Crystal & Space group & Method & Atomic volume [Å³/atom] & observed \\
\hline
K$_3$PmDy$_2$O$_6$ & C2/m & DFT-r2SCAN & 16.4 & - \\
Sr$_4$InSn$_3$ & Pmm2 & DFT-r2SCAN & 35.3 & - \\
CaPd2B & P6222 & DFT-r2SCAN & 16.2 & - \\
YNiPt & P$\bar{6}$2m & DFT-r2SCAN & 17.4 & - \\
C$_5$H$_9$BCl$_3$CuNO$_3$ & Cc & r²SCAN+rVV10 & 11.0 & volume = 11.38 Å³/atom (100 K, diffraction) \\
K$_2$CuAl$_3$F$_{12}$ & R$\bar{3}$m & DFT-r2SCAN & 13.2 & - \\
Tl$_3$CrSb$_2$Se$_6$ & C2/m & r²SCAN+rVV10 & 26.5 & - \\
CrNi$_{12}$Al$_3$ & P4/mmm & DFT-r2SCAN & 10.9 & - \\
Y$_2$Mn$_2$Ga$_2$C & C2/m & DFT-r2SCAN & 17.6 & - \\
PdTeICl & P$\bar{1}$ & r²SCAN+rVV10 & 27.4 & - \\
Y$_4$PdS$_3$ & Cmmm & DFT-r2SCAN & 22.0 & - \\
CrAlGe & Fdd2 & DFT-r2SCAN & 14.7 & - \\
Ba2Ca(PO4)2 & C2/m & DFT-r2SCAN & 17.1 & - \\
RbMgInBi$_2$ & I$\bar{4}$m2 & r²SCAN+rVV10 & 34.2 & - \\
Hf$_3$Zr$_3$MnSn$_2$ & P$\bar{6}$2m & DFT-r2SCAN & 21.4 & - \\
YAu$_2$Al$_3$ & C2/m & DFT-r2SCAN & 18.9 & - \\
LaSc$_5$Zn$_4$ & P4/mmm & DFT-r2SCAN & 20.9 & - \\
PaPuMoO$_6$ & P$\bar{3}$1c & r²SCAN+U & 14.4 & - \\
CsRb$_4$CuP$_2$ & P6$_3$/mmc & r²SCAN+rVV10 & 35.1 & - \\
RhPd$_2$Pt & P4/mmm & DFT-r2SCAN & 14.8 & - \\
Mg$_6$AgSn & P4/mmm & DFT-r2SCAN & 21.1 & - \\
KTaVO5 & C2/c & r²SCAN+U & 14.1 & - \\
Ni$_2$Se$_3$ & R$\bar{3}$c & DFT-r2SCAN & 17.4 & - \\
AgCrHfS$_4$ & Imma & DFT-r2SCAN & 20.4 & - \\